Simulation summary

| Compound | Space group | Case | expt. | Theory | Remark | Cell volume per atom [Å³/atom] |
|---|---|---|---|---|---|---|
| Sn₂GeSi₇ | Cm | biaxially strained by -1% in the (010) plane | - | GGA-PBE | - | 23.0 |
| Hf2NiCu | Amm2 | +0.8% biaxial strain in the (010) plane | - | WC | - | 16.1 |
| In₄Te₂SeS | P3m1 | - | - | PBE+D3(BJ) | - | 31.1 |
| rutile SnO2 | P42/mnm | +3% biaxial strain in the (001) plane | unstrained SnO2 (P42/mnm): volume 11.92 Å³/atom (diffraction) | PET-OMat-S (machine-learned potential) | - | 13.2 |
| Pb₂ZrTiO₆ (PZT 50/50) | P4/mmm | - | - | GGA-PBE | - | 13.6 |
| Ga2AlN2Sb | I-4m2 | - | - | GGA-PBE | - | 16.4 |
| TaW₆ | C2/m | biaxially strained by -2.4% in the (001) plane | - | CHGNet 0.3.0 (machine-learned potential) | - | 16.2 |
| MnGa₂Al | Fm3̄m | - | - | GGA-PBE | not the ground state | 16.5 |
| Pt₄GeSi₃ | Pm | biaxially strained by -2.4% in the (100) plane | - | GGA-PBE | - | 15.4 |
| MnVN₂Br₂ | P6̄m2 | biaxially strained by +0.75% in the (0001) plane | - | rev-vdW-DF2 | - | 17.4 |
| α-quartz silicon dioxide | - | - | volume 12.54 Å³/atom (diffraction) | PBE+D3(BJ) | - | 12.7 |
| wurtzite indium(III) nitride | P6₃mc | - | volume 15.39 Å³/atom (diffraction) | GGA-PBE | - | 16.3 |
| SiGe | P-6m2 | - | - | Tersoff (force field) | - | 21.3 |
| GeScSbTe₄ | R3m | - | - | rVV10 | - | 31.2 |
| ZrPtSe4 | P2/m | at 1 GPa | - | rev-vdW-DF2 | - | 22.4 |
| InAlAsN | Pmm2 | -0.75% biaxial strain in the (001) plane | - | PET-OMAD-S (machine-learned potential) | doubtful: it relaxed to a cell whose proportions differ from the given one's by over 8% | 18.1 |
| KIn2Cl3 | Immm | - | - | GGA-PBE | - | 33.3 |
| In₇GaTeSe₇ | P3m1 | - | - | PET-MAD-S 1.6+D3(BJ) (machine-learned potential) | - | 29.3 |
| VSiC₂ | P6₃mc | - | - | GGA-PBE | - | 11.1 |
| Zn₅S₄Se | I4̄m2 | biaxially strained by -1.2% in the (001) plane | - | optB88-vdW | - | 20.9 |
| LiScO₂ (lithium scandate) | P4₁2₁2 | - | - | DFT-LDA | - | 12.2 |
| Hf₂V₂Si₃Ge | Pm | - | - | SevenNet-0 (machine-learned potential) | - | 15.5 |
| TaWMo | Fmm2 | biaxially strained by +1.6% in the (001) plane | - | PET-OMat-S (machine-learned potential) | - | 16.9 |
| In₈WSSe₆ | P3m1 | - | - | rVV10 | - | 29.4 |